compound & symmetry & case & experiment & functional & remark & result \\
\hline
AsIrTe & Pca2$_1$, #29 & - & - & PET-MAD-S 1.6 (machine-learned potential) & without LO-TO splitting & highest optical phonon frequency at Γ 246 1/cm \\
Cd$_2$GaNaSe$_4$ & I-42m, #121 & - & - & DFT-r2SCAN & - & electron effective mass 0.15 m₀ \\
AlSeTe$_3$TlZn & P1, #1 & - & - & r²SCAN+SOC & - & calculated electronic band gap 0.48 eV \\
Ba2BiTaO6 & R-3 & at 10 GPa & - & DFT-PBEsol & - & softest optical mode frequency at q = 0 (negative if unstable) 34.77 1/cm; relative permittivity ε$_r$ (electronic contribution, averaged over directions) 5.726; n$_{avg}$ (long-wavelength limit, mean over directions) 2.393; Δn (n$_e$ − n$_o$) -0.032 \\
LiO$_4$SbZn & I-4, #82 & - & - & DFT-PBEsol & - & mean atomic volume 13.9 Å3/atom \\
Sc2In2YN5 & R3m & - & - & PET-OMat-S (machine-learned potential) & - & bulk modulus K 170 GPa \\
AgSr2Br5 & C2/c & - & - & r²SCAN+rVV10+SOC & doubtful: it includes the strain energy of another functional's geometry & formation energy -2.12 eV atom⁻¹ \\
O$_7$Sc$_2$V$_2$ & C2/m, #12 & - & - & DFT-r2SCAN & - & max. atomic spin moment m$_s$ 0.834 μB \\
InTe & Fm-3m & -3% uniaxial strain along [111], other dimensions held & unstrained InTe (I4/mcm): band gap 0.22 eV (polycrystal, optical absorption) & HISS & - & calculated electronic band gap 0.00 eV \\
Ga3Al4P7 & R3m & - & - & DFT-HSE06 & - & calculated E$_g$^dir 2.854 eV \\
MgSe$_4$W & P2/c, #13 & - & - & DFT-r2SCAN & - & mean atomic volume 23.7 Å3/atom \\
LaNbO$_6$Sr$_2$ & Fm-3m, #225 & - & - & optB88-vdW & - & mean atomic volume 16.2 Å3/atom \\